Computed values

Measurements on Ag2CoAlF7 (Imma) find a = 7.252, b = 10.16, c = 7.601 Å (powder, on the paper's own axes). According to DFT-r2SCAN, Ag2CoAlF7 in Imma has a lattice constant a of 7.201 Å, a lattice constant b of 10.06 Å and a lattice constant c of 7.670 Å.